{"compound": "PdCrO4", "space_group": "Cmmm", "method": "DFT (r2SCAN)", "volume [A^3/atom]": 10}
{"compound": "rorisite (CaClF)", "method": "r²SCANh", "volume [A^3/atom]": 17, "measured": "volume 17.23 Å³/atom (diffraction)"}
{"compound": "CsCu2VTe4", "space_group": "Ama2", "method": "DFT-PBE", "volume [A^3/atom]": 33}
{"compound": "CaBi2Te4", "space_group": "R-3m", "method": "r²SCAN+rVV10", "volume [A^3/atom]": 35}
{"compound": "Pt2Au7In3", "space_group": "P4/mmm", "method": "DFT (r2SCAN)", "volume [A^3/atom]": 18}
{"compound": "Ba4Cu3ReO12", "space_group": "P3m1", "method": "DFT (r2SCAN)", "volume [A^3/atom]": 13}
{"compound": "LiGaO2", "space_group": "I4_1/amd", "method": "DFT (r2SCAN)", "volume [A^3/atom]": 9, "measured": "LiGaO2 (Pna21): volume 10.75 Å³/atom (diffraction)"}
{"compound": "Ta2BCl2", "space_group": "P-3m1", "method": "r²SCAN+rVV10", "volume [A^3/atom]": 17}
{"compound": "CsNa2Bi", "space_group": "Fm-3m", "method": "r²SCAN+rVV10", "volume [A^3/atom]": 34}
{"compound": "Cs6PdPt2", "space_group": "Cmcm", "method": "DFT-PBE", "volume [A^3/atom]": 42}
{"compound": "ScTi2Co", "space_group": "Cmcm", "method": "DFT-PBE", "volume [A^3/atom]": 17}
{"compound": "Sr2AgAuP2", "space_group": "Pmma", "method": "r²SCAN+rVV10", "volume [A^3/atom]": 23}
{"compound": "KAu3Sn2", "space_group": "Cmcm", "method": "DFT (r2SCAN)", "volume [A^3/atom]": 29}
{"compound": "LiMnCrCl6", "space_group": "R3", "method": "DFT (r2SCAN)", "volume [A^3/atom]": 21}
{"compound": "calcium ferrite-type NaMn2O4", "method": "DFT (r2SCAN)", "volume [A^3/atom]": 10}
{"compound": "Li3CuS2", "space_group": "P-4m2", "method": "DFT (r2SCAN)", "volume [A^3/atom]": 15}
{"compound": "Ra2NbMoO6", "space_group": "Fm-3m", "method": "r²SCAN+U", "volume [A^3/atom]": 14}
{"compound": "LiBePO4", "space_group": "Pna2_1", "method": "DFT (r2SCAN)", "volume [A^3/atom]": 10}
{"compound": "HoAuSb", "space_group": "F-43m", "method": "DFT (r2SCAN)", "volume [A^3/atom]": 25}
{"compound": "HeHg3", "space_group": "P6_3/mmc", "method": "HSE06+D3", "volume [A^3/atom]": 23}
{"compound": "Ra2AcTaO6", "space_group": "C2/m", "method": "DFT (r2SCAN)", "volume [A^3/atom]": 17}
{"compound": "Na3YBr6", "space_group": "R3", "method": "DFT-PBE", "volume [A^3/atom]": 32}
{"compound": "YInF6", "space_group": "P-1", "method": "DFT (r2SCAN)", "volume [A^3/atom]": 13}
{"compound": "Sr2NiUO6", "space_group": "P21/c", "method": "r²SCAN+U", "volume [A^3/atom]": 14}